Formula; Symmetry; System; Functional; Remark; Result; measured
BaIrRhB2(100) surface; I-4m2; 7.8 Å film; HSE06; -; density of states within about 0.2 eV of the Fermi level 0.237 states/eV per atom; -
CsPbBiCl6; P312; (11-20) surface, 11.0 Å film; PBEsol; -; electron affinity 3.77 eV; -
Ni3AlAg2Cu9; Cm; -; r2SCAN; -; formation energy 0.05 eV/atom; -
NpAl3; Pm-3m; -; PBEsol; -; largest spin moment on one atom 3.504 μB; ordered moment = 1.3 μB (polycrystal, for Np, neutron diffraction and 237Np Mössbauer spectroscopy)
Ti2Ni; Fd-3m; Ir substituting for Ni, 1 in 8; r2SCAN; -; density of states within about 0.4 eV of the Fermi level 1.183 states/eV per atom; -
CrTi2ZrN4(11-20) surface; R3m; 7.6 Å film; PBEsol; -; "density of states within about 0.2 eV of the Fermi level 0.474 states/eV per atom; spin polarisation near the Fermi level 2.67 %"; -
RuNi; P3m1; Cu substituting for Ni (site 3 of 4), 25% Cu; r2SCAN; -; "lattice constant a 2.640 Å; lattice constant c 16.36 Å; mean distance from the doped site to its 12 nearest neighbours 2.609 Å; change in volume per atom 1.230 %"; -
TaW2Mo; Immm; -; PET-OMat-S (machine-learned potential); without LO-TO splitting; highest zone-center phonon 245 cm-1; -